{"formula": "tetragonal Pb₃STe₂", "sg": "I4/mmm", "case": "+1.2% uniaxial strain along [001]", "xc": "GGA-PBEsol", "lattice constant a [Å]": 4.447, "lattice constant c [Å]": 18.98, "density [g/cm³]": 8.039, "mean distance to the nearest neighbour [Å]": 3.049, "shortest distance from Te to its first shell of neighbours [Å]": 3.156, "longest distance from Te to its first shell of neighbours [Å]": 3.330}
{"formula": "wolframite-type FeWO₄", "case": "+0.8% uniaxial strain along [001]", "xc": "GGA-PBE", "lattice constant a [Å]": 4.713, "lattice constant b [Å]": 5.729, "lattice constant c [Å]": 5.030, "density [g/cm³]": 7.427, "mean distance to the nearest neighbour [Å]": 1.909, "shortest distance from O to its first shell of neighbours [Å]": 1.828, "experiment": "FeWO4 (P2/c): a = 4.742, b = 5.722, c = 4.971 Å (synchrotron powder XRD, on the paper's own axes); unstrained FeWO4 (P2/c): density 7.5 g/cm³"}
{"formula": "β-SnSe", "sg": "Cmcm", "case": "+1.6% uniaxial strain along [001]", "xc": "rev-vdW-DF2", "lattice constant a [Å]": 4.230, "lattice constant b [Å]": 11.74, "lattice constant c [Å]": 4.342, "density [g/cm³]": 6.089, "mean distance to the nearest neighbour [Å]": 2.739, "shortest distance from Sn to its first shell of neighbours [Å]": 2.739, "experiment": "unstrained SnSe (Pnma): density 6.18 g/cm³ (theoretical (fully dense) density)"}
{"formula": "tetragonal TiNbN₂", "sg": "P4/mmm", "case": "+1% uniaxial strain along [001]", "xc": "GGA-PBEsol", "lattice constant a [Å]": 3.037, "lattice constant c [Å]": 4.339, "density [g/cm³]": 7.003, "mean distance to the nearest neighbour [Å]": 2.148, "shortest distance from Nb to its first shell of neighbours [Å]": 2.148, "longest distance from Nb to its first shell of neighbours [Å]": 2.169}
{"formula": "orthorhombic Li₂CrGeO₅", "sg": "Pmn2₁", "xc": "PBE+U", "lattice constant a [Å]": 6.435, "lattice constant b [Å]": 4.553, "lattice constant c [Å]": 6.707}
{"formula": "Ti3Pt", "sg": "Pm-3n", "case": "+3% uniaxial strain along [111]", "xc": "GGA-PBE", "lattice constant a [Å]": 5.059, "density [g/cm³]": 8.698, "mean distance to the nearest neighbour [Å]": 2.594, "shortest distance from Ti to its first shell of neighbours [Å]": 2.530, "longest distance from Ti to its first shell of neighbours [Å]": 3.158, "mean transverse strain [%]": -0.963, "experiment": "unstrained Ti3Pt (A15, Pm-3n): a = 5.032 Å"}
{"formula": "In", "sg": "Im-3m", "xc": "GGA-PBE", "lattice constant a [Å]": 3.815, "density [g/cm³]": 6.866, "mean distance to the nearest neighbour [Å]": 3.304, "experiment": "In (A6, I4/mmm): density 7.31 g/cm³ (298 K)"}
{"formula": "orthorhombic Sc₂PBr", "sg": "Fmmm", "case": "at 3 GPa", "xc": "r²SCAN", "lattice constant a [Å]": 7.116, "lattice constant b [Å]": 7.758, "lattice constant c [Å]": 11.74, "density [g/cm³]": 4.115, "mean distance to the nearest neighbour [Å]": 2.673, "mean distance from the Br site to its 4 nearest neighbours [Å]": 2.684}